According to GFN1-xTB (tight binding), In₄SbP₃ (P4̄3m, no. 215) (biaxial ε∥ = +2.4%, (001) plane) has a strain energy of 5.757 meV per atom and an average in-plane stress (tensile positive) of 1.367 GPa.
At the PBEsol level, AlMn (P4/mmm, no. 123) (remark: not the ground state) shows a density of states within about 0.4 eV of the Fermi energy of 1.403 states/eV per atom, an ω_max(Γ) of the simulation cell of 382.5 1/cm and a maximum spin magnetic moment on a single atom of 1.613 μB. In the lab, AlMn (τ, P4/mmm) shows an ordered moment of 1.94 μB (for Mn).
At the PBE+D3(BJ) level, AlPN₂ (Amm2, no. 38) (keeping the AlBN₂ lattice) shows a density of states within about 0.4 eV of the Fermi energy of 0.293 states/eV per atom.
At the r²SCAN+rVV10 level, Nb₃W₃C₅ (Cm, no. 8) (biaxial ε∥ = +1.6%, (001) plane) shows a density of states within about 0.4 eV of the Fermi energy of 0.385 states/eV per atom.
According to r2SCAN, cubic Laves phase LaPt₂ has a calculated E_gap of 0.00 eV. Measurements on it find a band gap of 0 eV (a metal, no gap).
At the PET-OMat-S (machine-learned potential) level, rubidium tin tribromide (RbSnBr₃) (Pm3̄m, no. 221) (at 2 GPa) (remark: without LO-TO splitting) shows a highest-frequency Γ mode without LO–TO splitting of 103 1/cm.
According to PBEsol, NbZr₂O₆ (I4/mmm, no. 139) ((110)-plane biaxial strain: +3.6%, cell clamped out of plane) has an average nearest-neighbor distance of 2.220 angstrom, a shortest Zr–neighbor distance in the first coordination shell of 2.238 angstrom and a longest Zr bond length in the first coordination shell of 2.242 angstrom.
At the Stillinger-Weber (force field) level, Cd2HgTe3 (I-4m2) (remark: without LO-TO splitting) shows a highest-frequency Γ mode without LO–TO splitting of 199 1/cm.